Simulation summary

r2SCAN predicts that SrCoIn₄Sn in P4/mmm (no spin) has a ρ of 7.24 g cm⁻³, a cohesive energy Ec of 2.97 eV/atom and a N(EF) of 0.515 per eV per atom.

r2SCAN gives YPtGa₄ in Cmcm a net spin moment of 0.00 μ_B/atom.

r²SCAN+D4 predicts that TeO₂ in Pnna has an enthalpy of formation of -1.05 eV/atom. In experiments on TeO2 (P41212), the formation enthalpy is -77.58 kcal/mol (291 K).

HSEsol gives La₃SbSe₃ in P2₁3 an enthalpy of formation of -2.08 eV/atom.

PBEsol+DMFT at 600 K predicts that Li₂CoCl₄ in Cmmm (double counting: following, kelvin: 600) has a magnetic-ion contribution to the states at the poorer edge of that gap of 53 %.

r2SCAN predicts that UPtAs in P6₃/mmc has a ρ of 13.26 g cm⁻³, a signed distance to the hull of all other phases (positive above) of -7 meV/atom, a cohesive energy Ec of 5.67 eV/atom and a N(EF) of 0.26 per eV per atom.

r2SCAN predicts that SrMg₄GeSb₂ in R-3m has an enthalpy of formation of -0.71 eV/atom.

r2SCAN gives BaAuGa in P6₃/mmc a shear modulus of elasticity of 12 GPa and a modulus of elasticity of 33 GPa.

r2SCAN predicts that PtGaAl in F-43m has an enthalpy of formation of -0.81 eV/atom.

r2SCAN predicts that LaRh₂P₂ in I4/mmm has a volume per atom of 16.6 Å^3/atom.

r2SCAN predicts that CsAgTe in P4/nmm has a ρ of 5.66 g cm⁻³, a signed distance to the hull of all other phases (positive above) of 49 meV/atom and a cohesive energy Ec of 2.68 eV/atom.

r²SCAN+U gives HgBeCrF₄ in P4/n a net spin moment of 0.00 μ_B/atom.

r2SCAN gives WBe2C2 in P-3m1 an enthalpy of formation of -0.16 eV/atom.

r2SCAN gives Fe₂S₃ in P-4 a volume per atom of 22.4 Å^3/atom.

PBE predicts that half-Heusler LiGaSi has an enthalpy of formation of -0.20 eV/atom.

PBEsol predicts that ReBe₁₆B₆ in Fd-3m has a ρ of 3.82 g cm⁻³ and a N(EF) of 0.20 per eV per atom.

PBEsol+DMFT at 600 K predicts that AlCrO₃ in R3c (double counting: following, kelvin: 600) has a magnetic-ion character at the poorer band edge in DMFT, set to 0 if gapless or if a wide band determines the gap of 85 % and an average long-lived magnetic moment of the Cr atoms from DMFT of 2.9 Bohr magnetons.

r2SCAN gives BaAl(BO₃)F₂ in P6₃/m a volume per atom of 12.1 Å^3/atom. When it is measured, the volume is 12.12 Å³/atom (diffraction).

PBE gives CaAgAs in P-62m a ρ of 5.66 g cm⁻³, a signed distance to the hull of all other phases (positive above) of -64 meV/atom, a cohesive energy Ec of 3.26 eV/atom and a N(EF) of 0.006 per eV per atom.

r2SCAN predicts that LiBiTc2O6 in R-3 has an enthalpy of formation of -1.61 eV/atom.

r²SCAN+rVV10 predicts that CsCuZn2Se3 in Ama2 has a volume per atom of 24.3 Å^3/atom.

r²SCAN+rVV10 gives CuTe₂Br in P2₁/c an enthalpy of formation of -0.24 eV/atom.

HSE06 gives RuAsP in Pmn21 a computed VBM–CBM gap of 1.01 eV. As measured, RuAsP (phase not stated) has an optical gap of 0.8 eV (298 K, approximate, sintered powder, diffuse reflectance).

r²SCAN+rVV10 predicts that SrEuH₄ in P2₁/m has an enthalpy of formation of -0.69 eV/atom.